{"formula": "monoclinic wolframite scandium orthoniobate", "xc": "hybrid DFT (HSE06)", "theoretical minimum direct energy gap [eV]": 5.17, "measured": "band gap = 4.8 eV (monoclinic wolframite-type, powder, UV-vis diffuse reflectance)"}
{"formula": "Ta2Cr2C3", "sg": "R-3m", "case": "(10-17)-oriented surface", "xc": "DFT (r2SCAN)", "WF [eV]": 3.90}